Calculated properties

crystal & space group & method & remark & result & experimental value \\
\hline
Li2In2GeS6 & Cc & vdW-DF2 & - & lattice constant a 12.643 Å; lattice constant b 7.280 Å; lattice constant c 12.619 Å; cell angle β 110.40 degrees & a = 12.165, b = 7.084, c = 12.131 Å (single crystal, 296 K, single-crystal diffraction, on the paper's own axes) \\
Ba3Dy2P4S16 & Pbcn & HSE06 & - & lattice constant a 19.328 Å; lattice constant b 10.389 Å; lattice constant c 12.727 Å & a = 19.112, b = 10.265, c = 12.602 Å (293 K, diffraction, on the paper's own axes) \\
rock-salt MgS & Fm-3m & vdW-DF2 & - & lattice constant a 5.301 Å & a = 5.191 Å (NaCl type) \\
In(OH)3 & R-3 & r2SCAN & - & lattice constant a 11.324 Å; lattice constant c 6.859 Å & - \\
Nb$_4$AlC$_3$ & P6$_3$/mmc & PBE & - & lattice constant a 3.148 Å; lattice constant c 24.308 Å & a = 3.13, c = 24.12 Å \\
alpha-P$_4$S$_3$ & - & PBE+D3 & - & lattice constant a 10.270 Å; lattice constant b 9.412 Å; lattice constant c 13.411 Å & a = 10.456, b = 9.548, c = 13.625 Å (diffraction, on the paper's own axes) \\
Ti$_2$Ag & I4/mmm & HSEsol & - & lattice constant a 2.915 Å; lattice constant c 11.712 Å & a = 2.95 Å (MoSi2 type (C11b)) \\
Zn$_2$MoO$_4$(SeO$_3$) & P2$_1$ & r2SCAN+D3 & D3 may have made this false & lattice constant a 5.141 Å; lattice constant b 8.206 Å; lattice constant c 7.166 Å; cell angle β 98.38 degrees & - \\